First-principles data

ordered Si<sub>0.5</sub>Ge<sub>0.5</sub> in P6<sub>3</sub>/mmc, No. 194
functional: revPBE
remark: doubtful
⟨v<sub>F</sub>⟩: 10.94 10⁵ m/s

A15 V3Ga in Pm-3n, spins alternating (111) planes
functional: DFT (PBE)
average DOS within approximately ±0.2 eV of the Fermi level: 1.923 states/eV per atom
maximum spin magnetic moment on a single atom: 0.000 Bohr magnetons
relative energy vs. FM start: 1.11 meV per V atom

Al<sub>3</sub>BN<sub>4</sub> in P3m1, No. 156, under 2 GPa
functional: DFT (PBE)
atomic volume: 9.4 Å^3/atom

ordered MoSe<sub>1.5</sub>Te<sub>0.5</sub> in Pmm2, No. 25, under biaxial strain of -2.25% in the (010) plane
functional: HSE06@PBE
theoretical bandgap energy: 0.90 eV
experiment: MoSe1.5Te0.5 (alloy, P63/mmc): optical gap 1.42 eV (1 layer, photoluminescence peak)

MgZn2Se3 in Imm2
functional: DFT-LDA
theoretical bandgap energy: 1.63 eV

Hf2TeSeS2, sheet, +1% biaxial strain in its plane
functional: WC
EA: 4.92 eV

HfSSe in P2/m, No. 10, under biaxial strain of +1.5% in the (100) plane
functional: MACE-MPA-0+D3(BJ) (machine-learned potential)
minimum optical phonon frequency ω<sub>min</sub> at the Γ point (imaginary modes negative): 52.90 cm^-1

zinc-blende beryllium selenide in F-43m, No. 216, [110], [001] shear strain component = +3%
functional: DFT (PBEsol)
E(ε) − E(0): 3.183 meV/atom
shear stress: 2.009 GPa

Ru<sub>4</sub>Pd in P-3m1, No. 164
functional: PET-OMat-S (machine-learned potential)
minimum optical phonon frequency ω<sub>min</sub> at the Γ point (imaginary modes negative): 41.46 cm^-1

Ca2SrZr3O9 in P4/mmm
functional: DFT (PBE)
density: 4.540 g/cc
average nearest-neighbor distance ⟨d<sub>NN</sub>⟩: 2.240 angstrom
cell parameter a: 4.148 angstrom
c lattice constant: 12.44 angstrom
Ca-site bond length averaged over the 12 nearest neighbours: 2.924 angstrom

silicon(IV) oxide in I4<sub>1</sub>/amd, No. 141
functional: DFT (PBEsol)
theoretical direct gap E<sub>g</sub>,dir: 6.806 eV
experiment: SiO2 (P42/mnm): optical gap 8.75 eV (single crystal, 290 K, optical absorption threshold)

Ba<sub>2</sub>SbI in P4/mmm, No. 123, biaxially strained by +2.4% in the (001) plane, cell otherwise fixed
functional: DFT (PBE)
theoretical bandgap energy: 0.00 eV

CuPt<sub>7</sub> in Fm-3m, No. 225, -0.5% [110] uniaxial strain
functional: EAM (force field)
E(ε) − E(0): 0.252 meV/atom
longitudinal stress in uniaxial tension (+) or compression (−): -1.119 GPa

Pb<sub>2</sub>Cd<sub>4</sub>Se<sub>3</sub>Te<sub>3</sub> in P3m1, No. 156
functional: DFT (PBEsol)
density: 5.972 g/cc
average nearest-neighbor distance ⟨d<sub>NN</sub>⟩: 2.754 angstrom
cell parameter a: 4.474 angstrom
c lattice constant: 23.80 angstrom
Pb-site bond length averaged over the 4 nearest neighbours: 3.023 angstrom

InAlN2 in P3m1
functional: DFT (PBEsol)
atomic volume: 12.9 Å^3/atom

ordered InSe<sub>0.5</sub>S<sub>0.5</sub> in R3m, No. 160, +1.5% [0001] uniaxial strain
functional: DFT-LDA
theoretical direct gap E<sub>g</sub>,dir: 0.501 eV

rock-salt vanadium(III) nitride in Fm-3m, No. 225
functional: PET-OMAD-S (machine-learned potential)
enthalpy of formation: -1.20 eV atom⁻¹
experiment: formation enthalpy -217.1 kJ/mol (fcc)

orthorhombic GeS in Pnma
functional: DFT-LDA
atomic volume: 19.0 Å^3/atom
experiment: volume 20.48 Å³/atom (diffraction)

ScTi<sub>3</sub>N<sub>4</sub> in Pm-3m, No. 221, under biaxial strain of +2% in the (001) plane
functional: PET-OMAD-S (machine-learned potential)
atomic volume: 10.0 Å^3/atom

Rb<sub>4</sub>Au<sub>7</sub>Sn<sub>2</sub> in R-3m, No. 166, +0.75% [0001] uniaxial strain
functional: r2SCAN meta-GGA
avg. transverse strain ε<sub>T</sub>: -0.288 %

Pb<sub>3</sub>Sn<sub>3</sub>STe<sub>5</sub> in Pmmm, No. 47, +1.5% [001] uniaxial strain
functional: PET-OMAD-S (machine-learned potential)
E(ε) − E(0): 0.739 meV/atom
longitudinal stress in uniaxial tension (+) or compression (−): 0.500 GPa

Mg2GaVP4 in I-4, -1% biaxial strain in the (100) plane
functional: DFT (PBEsol)
E(ε) − E(0): 0.761 meV/atom
⟨σ<sub>∥</sub>⟩ (tension positive): -0.564 GPa

MgZn4S5 in R3m, +3% biaxial strain in the (0001) plane, other dimensions held
functional: DFT (PBE)
remark: without LO-TO splitting
maximum zone-center phonon frequency (no LO-TO splitting): 357 cm^-1

ordered AlSe<sub>0.25</sub>S<sub>0.75</sub> in Pm, No. 6
functional: PET-OMat-S (machine-learned potential)
enthalpy of formation: -0.78 eV atom⁻¹

tungsten(IV) sulfide, sheet
functional: MS2
mean 2D Young's modulus: 151.6 N/m

AuCu3Sn4 in C2/m, +0.8% biaxial strain in the (001) plane
functional: r2SCAN meta-GGA
average DOS within approximately ±0.2 eV of the Fermi level: 0.310 states/eV per atom
E(ε) − E(0): 1.161 meV/atom
⟨σ<sub>∥</sub>⟩ (tension positive): 1.170 GPa

PbGeH8 in Amm2
functional: DFT (PBE)
remark: doubtful: it relaxed to a cell whose proportions differ from the given one's by over 8%
enthalpy of formation: 0.24 eV atom⁻¹

rock-salt rubidium chloride, fixed KCl cell
functional: HSE06@PBE
theoretical direct gap E<sub>g</sub>,dir: 6.587 eV
experiment: unstrained RbCl (rocksalt, Fm-3m): band gap 8.2 eV (80 K, direct, Γ15(3/2)-Γ1 interband threshold, optical absorption)

Ti<sub>3</sub>InN in Pm-3m, No. 221
functional: DFT (PBEsol)
minimum optical phonon frequency ω<sub>min</sub> at the Γ point (imaginary modes negative): 165.7 cm^-1

dibismuth triselenide, sheet
functional: DFT (PBE)
mean 2D Young's modulus: 60.40 N/m

RbFeZr<sub>2</sub>O<sub>6</sub> in Amm2, No. 38
functional: r2SCAN meta-GGA
remark: not the ground state; doubtful
CBM effective mass: 5.33 m_e

CoPdSi2 in P4mm
functional: DFT (PBE)
enthalpy of formation: -0.42 eV atom⁻¹